According to DFT-PBEsol, orthorhombic Ag3Zn3CdSn (Pmm2, No. 25) (+1.6% biaxial strain in the (100) plane) has a cell volume per atom of 17.9 Å³/atom.

At the AM05 level, tetragonal Co (cobalt) (I4/mmm, No. 139) shows a magnetic moment of 1.74 Bohr magnetons per atom. Experimentally, Co (P63/mmc) has a saturation moment per atom of 1.72 μB (from saturation magnetisation).

According to PW91, Mn2Ir3Au3 (P-4m2) has a magnetic moment of 0.93 Bohr magnetons per atom.

According to DFT (LDA), tetragonal CaCoNiAs2 (I-4m2, No. 119) (+1% biaxial strain in the (110) plane) has a magnetic moment of 0.11 Bohr magnetons per atom.

At the DFT-PBE level, monoclinic Mg3Pb5Se2Te6 (Cm, No. 8) shows a calculated minimum direct band gap of 0.738 eV.

According to PBE+D3(BJ), tetragonal SnBiSbS4 (I-4m2, No. 119) has a calculated band gap of 0.00 eV.

According to rVV10, orthorhombic In2B2N3As (Pmm2, No. 25) (remark: without LO-TO splitting) has an ω_max(Γ) of 933 1/cm.

At the PET-MAD-S 1.6 (machine-learned potential) level, hexagonal ThZn2 (P6/mmm, No. 191) shows a Hill-averaged shear modulus GH of 34.77 GPa, a modulus of elasticity (Hill average) of 88.92 GPa, an elastic stiffness constant C11 of 137.6 GPa, an elastic stiffness constant C12 of 40.96 GPa, an elastic stiffness constant C13 of 50.59 GPa and an elastic stiffness constant C33 of 70.90 GPa.

At the DFT (LDA) level, TiV (Cmmm) (on the lattice of TiNb) (remark: without LO-TO splitting) shows an ω_max(Γ) of 174 1/cm.

At the DFT-PBE level, CuO (P42/mmc) (+0.75% biaxial strain in the (001) plane) shows a cell volume per atom of 11.4 Å³/atom. As measured, unstrained CuO (C2/c) has a volume of 10.13 Å³/atom (diffraction).

At the MS2 level, Ga3Al3As2Sb4 (Cm) (-0.8% biaxial strain in the (100) plane) shows an orientationally averaged effective hole mass (harmonic average) of 0.192 m_0.

At the DFT-r2SCAN level, tetragonal Pb2HfTiO6 (P4mm, No. 99) shows an orientationally averaged effective hole mass (harmonic average) of 0.575 m_0.

According to GW (G0W0@PBE), monoclinic ZrBr4 (zirconium tetrabromide) (P2/c, No. 13) has a calculated minimum direct band gap of 4.795 eV.

According to DFT-PBE, monoclinic Zr2NbWC4 (C2/m, No. 12) (+1.2% uniaxial strain along [100]) has an electronic DOS in a window of about ±0.2 eV centered on the Fermi energy of 0.323 states/eV per atom.

According to HSEsol, cubic Ba3WS6 (Fm-3m, No. 225) has a calculated minimum direct band gap of 0.660 eV.

According to rVV10, trigonal ScGe2SbS5 (P3m1, No. 156) has a cell volume per atom of 22.2 Å³/atom.

At the DFT-PBEsol level, monoclinic InAlO3 (C2/m, No. 12) (+1.5% uniaxial strain along [001]) shows a distance from aluminum to the furthest atom in its first coordination sphere of 1.808 angstrom and an average transverse strain of -0.446 %.

At the DFT-PBEsol level, rhombohedral MgZn3S3Se (R3m, No. 160) (+1.5% uniaxial strain along [1-100], other dimensions held) shows an orientationally averaged effective hole mass (harmonic average) of 0.380 m_0, an E(ε) − E(0) of 1.454 meV atom⁻¹ and a uniaxial tensile stress (negative in compression) of 1.679 GPa.

According to GFN1-xTB (tight binding), trigonal NbMoSe2S2 (P3m1, No. 156) (P3m1 order with 20% unlike pairs) has a cell volume per atom of 17.7 Å³/atom.

According to DFT (LDA), WTiMo2Te8 (Cm) (+1% biaxial strain in the (100) plane) has an electronic DOS in a window of about ±0.4 eV centered on the Fermi energy of 0.422 states/eV per atom.

According to rSCAN, a sheet of PtS2 (+2.4% biaxial strain in its plane) (remark: without LO-TO splitting) has an ω_max(Γ) of 326 1/cm.

At the DFT-PBE level, orthorhombic K3RbSeTe4 (Imm2, No. 44) (-1.5% biaxial strain in the (001) plane) shows an E(ε) − E(0) of 2.119 meV atom⁻¹ and a ⟨σ∥⟩ (tension positive) of -0.423 GPa.

At the rev-vdW-DF2 level, Ge4STe3 (Pm) (+4.5% biaxial strain in the (010) plane) (remark: doubtful: the cells may differ in a second way, such as a distortion that only some of them made, so their differences needn't come from the stated change) shows a calculated minimum direct band gap of 0.418 eV.

According to DFT-r2SCAN, SrPtAs (P63/mmc) (-3.6% uniaxial strain along [1-100]) has an electronic DOS in a window of about ±0.2 eV centered on the Fermi energy of 0.535 states/eV per atom, an E(ε) − E(0) of 10.36 meV atom⁻¹ and a uniaxial tensile stress (negative in compression) of -4.090 GPa.

According to DFT-PBE, monoclinic KH2PO3S (Cm, No. 8) (+1% biaxial strain in the (100) plane) has a calculated band gap of 4.72 eV.

At the GW (G0W0@PBE) level, hexagonal KSnAs (P6_3mc, No. 186) shows a calculated minimum direct band gap of 0.572 eV.

According to DFT-PBE, tetrarooseveltite (bismuth arsenate) (-1% biaxial strain in the (001) plane) has a cell volume per atom of 13.0 Å³/atom. When unstrained BiAsO4 (I41/a) is measured, the volume is 12.58 Å³/atom (diffraction).

At the SCAN level, rhombohedral MgCd4Se3Te2 (R3m, No. 160) shows an effective mass of electrons of 0.11 m_0.

At the PET-OMat-S (machine-learned potential) level, cubic FePb2TaO6 (Fm-3m, No. 225) (-1% uniaxial strain along [001]) (remark: not the ground state) shows an E(ε) − E(0) of 0.622 meV atom⁻¹ and a uniaxial tensile stress (negative in compression) of -1.645 GPa.

At the MACE-MPA-0 (machine-learned potential) level, α-manganese telluride (-1% uniaxial strain along [1-100]) shows an E(ε) − E(0) of 0.336 meV atom⁻¹ and a uniaxial tensile stress (negative in compression) of -0.456 GPa.

At the DFT-PBE level, Ruddlesden–Popper Sr3Ti2O7 (I4/mmm) (-1.6% uniaxial strain along [110]) shows a cell volume per atom of 13.1 Å³/atom. In the lab, unstrained Sr3Ti2O7 (I4/mmm) shows a volume of 12.92 Å³/atom (diffraction).

According to DFT-PBEsol, orthorhombic SrTiO3 (strontium titanate) (Imma, No. 74) has a calculated band gap of 1.95 eV. In the lab, SrTiO3 (perovskite, Pm-3m) shows a band gap of 3.3 eV.